Ca2TiBiO6 (space group R3) | GGA-PBEsol | calculated band gap: 0.00 eV
Cd3Zn3S2Se4 (space group Pm), +1.6% biaxial strain in the (001) plane | GLLB-SC | calculated band gap: 1.67 eV
Ge3Si2C (space group P3m1), +3% shear strain between [11-20] and [0001] | GGA-PBEsol | calculated band gap: 0.00 eV
Ni2Cu4SnBi7 (space group Pm) | AM05 | calculated band gap: 0.00 eV
orthorhombic-I ZrO2, -0.8% biaxial strain in the (001) plane | GW (G0W0@HSE06) | calculated band gap: 5.81 eV [measured: unstrained ZrO2 (phase not stated): band gap = 5.8 eV]
InB4N2As3 (space group R3m) | vdW-DF3-opt2 | calculated band gap: 0.00 eV
FeNi5Au2N2 (space group I4/mmm) | PBEsol+DMFT | calculated band gap: 0.00 eV
KInBr3 (space group R3) | LDA | calculated band gap: 0.96 eV
Sr2Zn2As3 (space group C2/m) | HSE | calculated band gap: 0.70 eV
CsSbN2 (space group Fd-3m), at 4 GPa | evGW0@r2SCAN | calculated band gap: 2.35 eV
CoIn2TiO6 (space group R3) | GGA-PBEsol | calculated band gap: 0.25 eV
Ca3Fe2O4Cl2 (space group I4/mmm) | r²SCAN | calculated band gap: 0.00 eV
LiSr2CuO4 (space group P4/mmm) | vdW-DF2 | calculated band gap: 0.00 eV
Ta2Se3 (space group P2_1/m), +1.5% uniaxial strain along [100] | HSE | calculated band gap: 0.00 eV
SrPdBr6 (space group R-3), +2% uniaxial strain along [1-100] | rSCAN | calculated band gap: 0.98 eV
CaCu2GeSe4 (space group I-4) | SCAN | calculated band gap: 0.44 eV
CaZn2O3 (space group Pmmn) | r²SCAN | calculated band gap: 2.33 eV
HfN (space group P6_3/mmc), started as NiAs type | GGA-PBEsol | calculated band gap: 0.00 eV [measured: HfN (Fm-3m): band gap = 0 eV (a metal, no gap)]
Ga5PAs3Sb (space group Imm2) | r2SCAN+rVV10 | calculated band gap: 0.78 eV
Hf3NbCN2 (space group Imm2), -1% uniaxial strain along [001] | optB88-vdW | calculated band gap: 0.00 eV
TiMo3S6Te2 (space group P3m1), +1.6% biaxial strain in the (0001) plane, other dimensions held | HSE06+D3(BJ) | calculated band gap: 0.00 eV
BaVAs2O8 (space group C2/m), +1% biaxial strain in the (001) plane, other dimensions held | GGA-PBEsol | calculated band gap: 0.00 eV
MgHg2SSe2 (space group Cmc2_1) | HSE | calculated band gap: 1.30 eV
Zn2SnSiO6 (space group R3) | HSE06@PBE | calculated band gap: 4.03 eV
TlAlPAs (space group Pmm2) | GW (G0W0@HSE06) | calculated band gap: 0.81 eV
MnCoSi (space group P-62m) | HSE | calculated band gap: 0.00 eV
HgGeS (space group P3m1) | r²SCAN | calculated band gap: 0.85 eV
Ti5Au (space group C2/m) | SG4 | calculated band gap: 0.00 eV
Cd3STe2 (space group Imm2), -3% biaxial strain in the (001) plane | DD-RSH-CAM | calculated band gap: 1.36 eV
Co2Pt7 (space group P-31m), on the lattice of Rh2Pt7 | HSE | calculated band gap: 0.00 eV
CoCu15 (space group P-6m2) | HSE | calculated band gap: 0.00 eV
Ru2PtAl3 (space group P4/mmm), at 10 GPa | GGA-PBEsol | calculated band gap: 0.00 eV